[r2SCAN] Pt2NiCuAl6 in Cm: density of states within about 0.4 eV of the Fermi level = 0.191 states/eV per atom
[WC] Ba8LaYO10 in P4 (remark: doubtful: it includes the strain energy of another functional's geometry): formation energy = -2.8 eV per atom
[PBEsol] MgIrGe in P-62m, In substituting for Ge (next to 3 Ir and 6 Mg), 1 in 9: density of states within about 0.4 eV of the Fermi level = 0.334 states/eV per atom
[HSE06] Ti4SiC2S in P-6m2, boron on the carbon site, 1 of 8 replaced: substitution energy = 0.9 eV
[HSE06] Ni6In2SnSb in Pmm2, neutral nickel-site vacancy (next to 2 In, 6 Ni, 2 Sb and 1 Sn), supercell size: 30 atoms, reference: pure elements (remark: doubtful: it includes the strain energy of another functional's geometry): formation energy = -0.2 eV
[WC] Rh2Cu5 in C2/c (remark: doubtful: it includes the strain energy of another functional's geometry): formation energy = 0.1 eV per atom
[MS-PBEl] KH3Cu2P2O8F2 in C2/m: largest spin moment on one atom = 0.734 μB
[HSE06] PtGe2, (110) surface slab, roughly 11 Å in thickness, outermost Pt sites occupied by Ir: work function = 4.8 eV
[PET-OMat-S (machine-learned potential)] HoPd2Si2 in I4/mmm: volume = 17 Å³ per atom [experiment: volume 17.34 Å³/atom (diffraction)]
[r2SCAN] InGa7P5As3 in Cm, neutral In-on-As antisite (site 2 of 3), 32-atom cell: calculated gap between filled and empty levels = 0.000 eV
[HSE12s+SOC] (100) CdHgOSe surface in Pca21, 10.0 Å thick layer (remark: doubtful: this k-mesh is coarse for a metal): electron affinity = 4.8 eV
[r2SCAN] Ag2Al in P21/m, (010) surface, 10.4 Å film: mean distance to the nearest neighbour = 2.680 Å, distance between the film's outermost nuclei = 8.934 Å, shortest distance between two atoms = 2.620 Å
[r2SCAN] Ti3Ni4 in R-3, Bi substituting for Ti, 1 in 12 (remark: doubtful: the cells may differ in a second way, such as a distortion that only some of them made, so their differences needn't come from the stated change): density of states within about 0.4 eV of the Fermi level = 0.669 states/eV per atom
[PBEsol] Sr2CaAg3 in P-3m1: density of states within about 0.4 eV of the Fermi level = 0.694 states/eV per atom, shear modulus (Hill average) = 16.88 GPa, Young's modulus (Hill average) = 43.72 GPa, elastic constant C11 = 58.80 GPa, elastic constant C12 = 23.86 GPa, elastic constant C13 = 23.44 GPa
[r2SCAN+rVV10] (100) SrIrCoB2 surface in I-4m2, 7.5 Å thick layer: surface energy = 2.2 J/m²
[PBEsol] Mg4RhNi in I422, neutral magnesium-site vacancy, 24 atoms per supercell: density of states within about 0.4 eV of the Fermi level = 0.512 states/eV per atom
[optB88-vdW] (11-20) YAgSe2 surface in P-3m1, 8.0 Å thick layer: calculated band gap = 1.7 eV
[HSE06] (110) Hf2Au3Cu surface in P4mm, 7.4 Å thick layer: calculated band gap = 0.0 eV
[HSE06] CdGeN2 in I-42d, (110) surface, 3.5 Å film: electron affinity = 3.7 eV
[PBEsol] (110) Fe3Co3Pt2Ni2 surface in P4mm, 3.9 Å thick layer: surface energy = 2.4 J/m²
[HSE06] FeCoNiAl in F-43m: density of states within about 0.4 eV of the Fermi level = 0.306 states/eV per atom, spin polarisation near the Fermi level = -33.62 %, largest spin moment on one atom = 3.489 μB
[HISS] SiSe in Cmc21, ultrathin sheet, number of layers: 3: electron affinity = 4.0 eV
[r2SCAN] CaAuZn3 in C2/c, neutral calcium-site vacancy, 30 atoms per supercell: density of states within about 0.4 eV of the Fermi level = 0.391 states/eV per atom
[r2SCAN] VP2O7 in P1, S substituting for O (site 2 of 4), 1 in 28: net spin moment of the cell = 4 μB, largest spin moment on one atom = 0.792 μB